DFT results

antiperovskite InCo3N, uniaxial strain ∥ [111]: +2% by rSCAN → calculated band gap Eg 0.0 eV
AuAl2Ag [Cmmm] by DFT (r2SCAN) → mean density of states in a window of roughly ±0.2 eV centred on EF 0.248 states/eV per atom, Fermi-surface average of vF 9.376 10⁵ m/s
ScAlO3 [C2/c], at 12 GPa by DFT-PBE → calculated minimum direct energy gap 4.048 eV
GeC7 [P-43m], ε_biax = +1% in the (001) plane by GW (G0W0 from PBE) → calculated minimum direct energy gap 3.264 eV
SrZrNi10 [P6/mmm] by DFT-PBE → mean density of states in a window of roughly ±0.4 eV centred on EF 1.167 states/eV per atom, spin polarization near the Fermi level -31.11 %, max. atomic spin moment ms 0.356 μB
ordered PbZr0.5Ti0.5O3 [P4mm], -3% (100) biaxial strain, out-of-plane dimension fixed by DFT-PBEsol → static dielectric constant ε0 176 [experiment: PbZr0.5Ti0.5O3 (tetragonal perovskite, mainly c-axis oriented, slight rhombohedral content, P4mm): static permittivity 250 (film, along c, 300 K, LCR meter)]
PtNi3Ge4 [Pmc21], +4.5% uniaxial strain along [100], other dimensions held by WC (remark: doubtful) → strain energy 16.25 meV atom⁻¹
ZrHfCN [R3m], ε_biax = -1% in the (0001) plane by DFT-PBE → atomic volume 12 A^3/atom
CrV3O4F4 [Ama2] by PBE+U → magnetization M 0.8 μB/atom
GaZn2EuGe [P4/nmm] by PBE+U → enthalpy of formation -0.4 eV per atom
beta-Cu2HgI4 [I-42m], -1.2% uniaxial strain along [110] by DFT-PBE → lattice parameter a 6.117 angstrom, c-axis lattice parameter 13.00 angstrom, mass per unit volume 5.702 g cm⁻³, average nearest-neighbor distance ⟨dNN⟩ 2.668 angstrom, shortest center-to-vertex distance in the Cu coordination polyhedron 2.630 angstrom, d_max from Cu to its first coordination shell 2.633 angstrom [experiment: unstrained Cu2HgI4 (I-42m): density 6.009 g/cm³; unstrained Cu2HgI4 (β (low-temperature, tetragonal), I-42m): a = 6.09 Å (X-ray diffraction)]
Cd2BeTe3 [P3m1] by LAK → atomic volume 33 A^3/atom
ordered PtSi0.25Sn0.75 [Pm] by DFT (r2SCAN) → atomic volume 19 A^3/atom
ordered Zr0.5Ti0.5O2 [Pc], uniaxial strain ∥ [100]: +0.75% by DFT-PBEsol (remark: doubtful) → hole effective mass (harmonic mean over directions) 2.743 m_e
rocksalt rubidium hydride, ε_biax = +0.75% in the (001) plane by PET-MAD-S 1.6 (machine-learned potential) (remark: without LO-TO splitting) → highest phonon wavenumber at q = 0 (without LO–TO splitting) 448 1/cm
Hf2SiN4 [I-42d] by DFT-PBE → electron effective mass m* 0.56 m_e
CsCaHfNbO6 [F-43m] by MACE-MPA-0 (machine-learned potential) → enthalpy of formation -2.9 eV per atom
trigonal Se [P3221], at 2 GPa by PET-MAD-S 1.6+D3(BJ) (machine-learned potential) → atomic volume 25 A^3/atom [experiment: Se (P3121) at ambient pressure: volume 27.26 Å³/atom (diffraction)]
hafnium(IV) selenide (HfSe2), 2D form, +2.4% in-plane uniaxial strain perpendicular to the shortest lattice vector by DFT-PBE → strain energy 5.047 meV atom⁻¹, uniaxial stress as force per unit width (positive for tension) 1.620 N/m
In4P3Sb [Amm2] by DFT-PBE → Debye characteristic temperature from elastic data 252.7 K
H2CdO2 [P3m1] by SevenNet-0+D3(BJ) (machine-learned potential) → ΔE (vs. P-3m1 phase) 170.9 meV atom⁻¹
ScGaAl4N6 [Cm] by DFT-PBEsol → enthalpy of formation -1.4 eV per atom
GaIn2P3 [Imm2] by DFT (LDA) → calculated band gap Eg 0.8 eV
AlGaInSb3 [P3m1], ε_biax = +0.5% in the (0001) plane by PET-OMat-S (machine-learned potential) → lowest optical-branch frequency at the BZ center (negative for an imaginary mode) 33.41 1/cm
ordered WSe1.25Te0.75 [P3m1] by rev-vdW-DF2 → enthalpy of formation -0.1 eV per atom
Al8Mn4Hf [I4/mmm], strained +2.25% in shear between [110] and [001] by MACE-MPA-0 (machine-learned potential) → strain energy 1.505 meV atom⁻¹, τ_shear 1.494 GPa
GaAlN2 [P3m1], +0.75% biaxial strain in the (0001) plane by HSE06@PBE → calculated minimum direct energy gap 3.921 eV
CoIrMn2 [C2/m], under 7.5 GPa pressure by WC (remark: not the ground state) → magnetization M 0.0 μB/atom
wurtzite BAs [P63mc] by GFN1-xTB (tight binding) → atomic volume 13 A^3/atom [experiment: BAs (F-43m): volume 13.63 Å³/atom (diffraction)]
alpha-iron(II) sulphate [Cmcm], spin polarization neglected by DFT-PBE → calculated band gap Eg 0.3 eV
PtCo3Rh [R3m], ε_biax = +0.8% in the (0001) plane by DFT-PBEsol → mean density of states in a window of roughly ±0.2 eV centred on EF 1.284 states/eV per atom, spin polarization near the Fermi level -32.15 %, max. atomic spin moment ms 1.786 μB, strain energy 2.396 meV atom⁻¹, average in-plane stress (tensile positive) 4.124 GPa
Y2TaAsO8 [Cm], -2% biaxial strain in the (100) plane by DFT-PBE → strain energy 8.855 meV atom⁻¹, average in-plane stress (tensile positive) -5.755 GPa